Computed values

Q: What does rVV10 give for vanadium replacing W (site 1 of 3) in ordered WSe₁.₅Te₀.₅ (space group Cm) (1 in 8)?
A: The lattice parameter a is 6.830 Å, the b is 26.91 Å, the length of lattice vector c is 3.422 Å, the average nearest-neighbor distance at the 6-coordinate dopant site is 2.538 Å and the relative change in volume per atom is -0.458 %.

Q: What does PBE give for ordered Mg₀.₇₅Zn₀.₂₅O (space group R3̄m)?
A: The lattice parameter a is 3.022 Å, the length of lattice vector c is 29.55 Å, the density ρ is 4.312 g/cm³, the average nearest-neighbor distance ⟨d_NN⟩ is 2.127 Å and the mean nearest-neighbour (NN) distance of zinc for a coordination number of 6 is 2.166 Å.

Task: estimate the PBE result for Ge substituting for Al (11-fold site) in Cu2Al3 (space group P-3m1) (under +1.6% of biaxial strain in the (0001) plane, 1 in 27).
Answer: lattice parameter a 4.209 Å, length of lattice vector c 5.024 Å, average nearest-neighbor distance at the 11-coordinate dopant site 2.800 Å and relative change in volume per atom 0.425 %

Task: estimate the r2SCAN result for TiCu₆Al (space group Pmm2).
Answer: lattice parameter a 4.276 Å, b 5.107 Å, length of lattice vector c 4.524 Å, density ρ 7.667 g/cm³, average nearest-neighbor distance ⟨d_NN⟩ 2.524 Å and mean nearest-neighbour (NN) distance of aluminum for a coordination number of 12 2.593 Å

Task: estimate the PBE result for SnSi₂CGe₂ (space group Imm2).
Answer: lattice parameter a 3.667 Å, b 3.876 Å and length of lattice vector c 16.63 Å

Task: estimate the PBEsol result for ordered Cd₀.₅Hg₀.₅S (space group P3m1).
Answer: lattice parameter a 4.149 Å and length of lattice vector c 6.745 Å

Q: What does PBE give for Ag_Ni in ScNi₂ (space group Fd3̄m) (1 in 16)?
A: The lattice parameter a is 6.976 Å, the average nearest-neighbor distance at the 6-coordinate dopant site is 2.548 Å and the relative change in volume per atom is 2.641 %.

Task: estimate the PBEsol result for Co3Ni4Sn4 (space group P3m1).
Answer: lattice parameter a 4.183 Å and length of lattice vector c 10.20 Å

Task: estimate the PBE result for Al_Zn (site 4 of 4) in MgCdZn₄O₆ (space group P3m1) (1 in 12).
Answer: lattice parameter a 3.317 Å, length of lattice vector c 16.27 Å, average nearest-neighbor distance at the 4-coordinate dopant site 1.822 Å and relative change in volume per atom -0.469 %

Q: What does LDA give for In₄GaAlAs₆ (space group P1)?
A: The lattice parameter a is 4.164 Å, the b is 7.210 Å and the length of lattice vector c is 11.01 Å.

Q: What does PBEsol give for Hf_Al in Al₂PBi (space group R3̄m) (under -1.2% of biaxial strain in the (0001) plane, 5.56% Hf)?
A: The lattice parameter a is 3.646 Å, the length of lattice vector c is 21.08 Å, the average nearest-neighbor distance at the 3-coordinate dopant site is 2.558 Å and the relative change in volume per atom is -0.207 %.

Task: estimate the PBEsol result for BaAg₂GeSe₄ (space group I222).
Answer: lattice parameter a 6.980 Å, b 7.224 Å, length of lattice vector c 8.205 Å, density ρ 5.953 g/cm³, average nearest-neighbor distance ⟨d_NN⟩ 2.541 Å and mean nearest-neighbour (NN) distance of silver for a coordination number of 5 2.773 Å
As measured, it has a = 7.058, b = 7.263, c = 8.263 Å (on the paper's own axes) and a density of 5.687 g/cm³ (orthorhombic, calculated from X-ray cell).

Q: What does PBE give for CaMgAsBr (space group Pmm2)?
A: The lattice parameter a is 4.590 Å, the b is 4.758 Å and the length of lattice vector c is 6.133 Å.

Q: What does PBEsol give for SrTiGeO5 (space group P21/c)?
A: The lattice parameter a is 6.789 Å, the b is 9.048 Å and the length of lattice vector c is 7.223 Å.
Measurements on it find a = 6.785 Å (298 K, powder X-ray diffraction, on the paper's own axes).

Task: estimate the PBE result for TiTaO₄ (space group I4̄m2).
Answer: lattice parameter a 3.929 Å, length of lattice vector c 9.887 Å, density ρ 6.373 g/cm³, average nearest-neighbor distance ⟨d_NN⟩ 2.007 Å and mean nearest-neighbour (NN) distance of tantalum for a coordination number of 6 2.004 Å

Task: estimate the r2SCAN result for Zn_Ga in A15 Mo₃Ga (12.5% Zn).
Answer: lattice parameter a 4.943 Å, average nearest-neighbor distance at the 12-coordinate dopant site 2.759 Å and relative change in volume per atom 0.048 %